Simulation summary

With hybrid DFT (HSE06), we obtain for ScTlS2 (space group R-3m) an electron band mass of 0.67 m0.
With DFT (r2SCAN), we obtain for WPd2Ag (space group P4/mmm) a lowest zone-centre optic mode frequency (negative when imaginary) of 87.98 cm-1.
Calculations on antifluorite lithia (+4.5% uniaxial strain along [111]) with DFT (LDA) yield an atomic volume of 7.8 Å³ per atom. Experimentally, unstrained Li2O (Fm-3m) has a volume of 8.26 Å³/atom (diffraction).
Calculations on lithium tetraiodoaluminate (LiAlI4) (space group I-4) (-0.5% biaxial strain in the (100) plane) with DFT (r2SCAN) yield an atomic volume of 41.1 Å³ per atom.
With HSE06+D3(BJ), we obtain for 4H-SnS2 (space group P63mc) a calculated band gap of 2.17 eV. Measurements on SnS2 (P63mc) find a band gap of 2.22 eV (4-layer polytype, optical absorption).
Calculations on Pb6CdSe7 (space group I4/mmm) with r2SCAN-L (remark: doubtful) yield an electron band mass of 0.21 m0.
Calculations on Heusler MnRh2Al with optB88-vdW (remark: without LO-TO splitting) yield an ω_max(Γ) of 306 cm-1.
With DFT-PBEsol, we obtain for BaCu2As2 (space group P4/nmm) (+3.6% shear strain between [001] and [100]) a density of states within about 0.2 eV of the Fermi energy of 0.380 states/eV per atom, an energy relative to the unstrained structure of 4.925 meV/atom and a σ_shear of 2.260 GPa.